Calculated properties

SevenNet-0 (machine-learned potential) run on Li₂NbSbO₆ in R3, no. 146, R3 ordered phase, 46% dissimilar pairs finished: volume = 11.8 Å³ per atom
MACE-MPA-0 (machine-learned potential) run on La₂CdMoO₆ in R-3, no. 148, (0001) in-plane biaxial strain of -2% finished: volume = 14.1 Å³ per atom
GGA-PBE run on Ti3ZrNb2N6 in P3m1 finished: volume = 10.4 Å³ per atom
PBE+D3(BJ) run on ZnSnO₂ in P4mm, no. 99 finished: volume = 16.8 Å³ per atom
MACE-MPA-0 (machine-learned potential) run on SnSiSe4 in F-43m finished: volume = 65.4 Å³ per atom
GGA-PBE run on RbP₃C₅ in Amm2, no. 38 finished: volume = 19.8 Å³ per atom
GGA-PBEsol run on YGaTe₂H₂ in Pmm2, no. 25 finished: volume = 19.0 Å³ per atom
GGA-PBE run on InAlN2 in P3m1, +1.5% uniaxial strain along [0001] finished: volume = 13.5 Å³ per atom
SevenNet-0 (machine-learned potential) run on CsTaTe3 in P63/mmc finished: volume = 38.8 Å³ per atom
PET-OMat-S (machine-learned potential) run on T′-Pr₂CuO₄, (001) in-plane biaxial strain of +0.8% finished: volume = 14.4 Å³ per atom; vs expt.: unstrained Pr2CuO4 (I4/mmm): volume = 13.69 Å³/atom (diffraction)
GGA-PBEsol run on Ni in Fm-3m, no spin finished: volume = 10.3 Å³ per atom; vs expt.: Ni (Fm-3m): volume = 10.94 Å³/atom (diffraction)
GGA-PBEsol run on TaHf₇Si₈ in Pmmm, no. 47 finished: volume = 16.8 Å³ per atom
rigid-ion Morse (force field) run on Ba2ZrTiO6 in P4/mmm, -1% biaxial strain in the (100) plane finished: volume = 13.6 Å³ per atom
MACE-MPA-0 (machine-learned potential) run on ordered In₀.₄Ga₀.₆As in R3m, no. 160 finished: volume = 26.1 Å³ per atom
PBE+D3(BJ) run on CuAlCl₄ in P2/m, no. 10 finished: volume = 20.8 Å³ per atom; vs expt.: CuAlCl4 (Pna21): volume = 25.06 Å³/atom (293 K, diffraction)
GGA-PBEsol run on ZrWMo2N4 in P-3m1 finished: volume = 10.3 Å³ per atom
r²SCAN run on NaLaHf₂O₆ in Cmmm, no. 65 finished: volume = 13.4 Å³ per atom
GGA-PBEsol run on Cd2Os2O7 in Fd-3m finished: volume = 12.0 Å³ per atom
GGA-PBE run on Ga5P2As3 in I-4m2 finished: volume = 22.5 Å³ per atom
PET-OMat-S (machine-learned potential) run on Ti4Co5Ni in P4/mmm, +1% biaxial strain in the (110) plane finished: volume = 12.9 Å³ per atom
LDA run on CrMoO₆ in P4/mmm, no. 123, at 7.5 GPa (remark: doubtful) finished: volume = 12.1 Å³ per atom
rigid-ion Morse (force field) run on TiGeO4 in P-421m finished: volume = 9.9 Å³ per atom
PET-OMAD-S (machine-learned potential) run on ordered Ga₀.₇₅Al₀.₂₅N in Pm, no. 6, (001) in-plane biaxial strain of -0.75% finished: volume = 11.0 Å³ per atom
GGA-PBE run on Pd₅IrGeSi₂ in Amm2, no. 38, (010) in-plane biaxial strain of -3% finished: volume = 14.7 Å³ per atom
MACE-MPA-0 (machine-learned potential) run on Li2BaMgAsPO8 in P3 finished: volume = 12.0 Å³ per atom
PET-OMat-S (machine-learned potential) run on AgNaO in P4/mmm, no. 123, at 2.5 GPa finished: volume = 15.4 Å³ per atom; vs expt.: AgNaO (I-4m2) at ambient pressure: volume = 17.37 Å³/atom (diffraction)
GGA-PBEsol run on ordered Mg₀.₂₅Cd₀.₂₅Zn₀.₅S in P3m1, no. 156, +1.5% [0001] uniaxial strain finished: volume = 21.5 Å³ per atom
GGA-PBEsol run on MoCrC₂ in P6₃/mmc, no. 194 finished: volume = 9.2 Å³ per atom
MACE-MPA-0 (machine-learned potential) run on Ru5Co in P-3m1, +3% biaxial strain in the (0001) plane finished: volume = 14.0 Å³ per atom
r²SCAN run on BaAl₂HfO₆ in P4/mmm, no. 123, at 1.5 GPa finished: volume = 10.3 Å³ per atom
GGA-PBE run on TaW₃GeSi₇ in Cm, no. 8, +3% [010] uniaxial strain finished: volume = 14.3 Å³ per atom
bond-order (force field) run on ordered CdSe₀.₇₅Te₀.₂₅ in P3m1, no. 156, +3% [0001] uniaxial strain finished: volume = 29.4 Å³ per atom